DFT results

* tetragonal SrTiN$_{2}$ (space group P4/nmm): CHGNet 0.3.0+D3(BJ) (machine-learned potential) average volume per atom 14.2 Å3/atom
* trigonal Co$_{2}$Sn$_{3}$ (space group P$\bar{3}$m1): r2SCAN meta-GGA average volume per atom 17.5 Å3/atom
* TiPdNiSn (space group F-43m): M06-SX average volume per atom 15.2 Å3/atom
* Sn4SiGe3 (space group Cm): PBEsol+D3(BJ) average volume per atom 27.8 Å3/atom
* hexagonal LiIO$_{3}$: r2SCAN meta-GGA average volume per atom 13.2 Å3/atom [experiment: volume 13.44 Å³/atom (diffraction)]
* monoclinic Al$_{2}$S$_{3}$ (space group Cm): PET-MAD-S 1.6+D3(BJ) (machine-learned potential) average volume per atom 19.5 Å3/atom
* rhombohedral AlBAs$_{2}$ (space group R3m): CHGNet 0.3.0 (machine-learned potential) average volume per atom 18.1 Å3/atom
* orthorhombic InGa$_{4}$N$_{5}$ (space group Imm2): DFT (PBEsol) average volume per atom 12.1 Å3/atom
* orthorhombic SrNi$_{2}$Ge$_{2}$ (space group Fmmm): MACE-MPA-0 (machine-learned potential) average volume per atom 18.1 Å3/atom
* tetragonal Sc$_{4}$IrAg$_{3}$ (space group P4/mmm): DFT-LDA average volume per atom 17.9 Å3/atom
* hexagonal TiRuGa (space group P$\bar{6}$2m): HISS average volume per atom 14.4 Å3/atom
* D019 Fe$_{3}$Sn, under uniaxial strain of +1% in the [1$\bar{1}$00] direction: OFR2 average volume per atom 13.5 Å3/atom [experiment: unstrained Fe3Sn (P63/mmc): volume 13.98 Å³/atom (diffraction)]
* hexagonal BaAgP (space group P6$_{3}$/mmc): optB88-vdW average volume per atom 26.9 Å3/atom [experiment: volume 25.76 Å³/atom (diffraction)]
* triclinic PCl$_{3}$ (space group P$\bar{1}$): PET-OMAD-S+D3(BJ) (machine-learned potential) average volume per atom 25.5 Å3/atom
* orthorhombic Cu$_{2}$InGaSe$_{2}$S$_{2}$ (space group Fmm2): HSE06 hybrid DFT average volume per atom 21.7 Å3/atom
* orthorhombic GaAlAsSb (space group Pmc2$_{1}$): PET-OMAD-S (machine-learned potential) average volume per atom 25.7 Å3/atom
* Cs2NaZnF6 (space group Fm-3m): SevenNet-l3i5 (machine-learned potential) average volume per atom 17.5 Å3/atom
* HgO (space group P3221), +4.5% biaxial strain in the (11-20) plane: BLYP+D3 average volume per atom 17.3 Å3/atom [experiment: unstrained HgO (Imm2): volume 16.13 Å³/atom (diffraction)]
* orthorhombic CuSbS (space group Pmn2$_{1}$): GAM average volume per atom 21.5 Å3/atom
* A15 Mo3Al (space group Pm-3n): DFT-LDA average volume per atom 14.7 Å3/atom
* FrCs3I4 (space group Cmmm): N12 average volume per atom 60.5 Å3/atom
* tetragonal FeCo$_{2}$Al$_{4}$ (space group I4/mmm): optB88-vdW average volume per atom 13.0 Å3/atom
* Mg3AlN3 (space group P4/mmm): TPSS average volume per atom 12.0 Å3/atom
* Y2ScCu (space group P4mm): HSEsol average volume per atom 24.7 Å3/atom
* cubic Sc$_{3}$AlO (space group Pm$\bar{3}$m): MACE-MPA-0 (machine-learned potential) average volume per atom 17.0 Å3/atom
* monoclinic TaNbCSe$_{2}$ (space group C2/m): r2SCAN+D3(BJ) average volume per atom 17.3 Å3/atom
* rhombohedral Zr$_{2}$ZnN (space group R$\bar{3}$m): PET-MAD-S 1.6 (machine-learned potential) average volume per atom 16.1 Å3/atom
* double perovskite Ba$_{2}$ScSbO$_{6}$: WC average volume per atom 13.9 Å3/atom
* hexagonal Xe (space group P6$_{3}$/mmc): rVV10 average volume per atom 54.3 Å3/atom
* tetragonal HfAg$_{2}$ (space group P4/nmm): rev-vdW-DF2 average volume per atom 18.8 Å3/atom
* cubic Fe$_{3}$Ge (space group Fm$\bar{3}$m): BEEF-vdW average volume per atom 11.9 Å3/atom [experiment: Fe3Ge (P63/mmc): volume 12.21 Å³/atom (diffraction)]
* tetragonal Ta$_{2}$V (space group P4/nmm): PET-OMat-S (machine-learned potential) average volume per atom 16.8 Å3/atom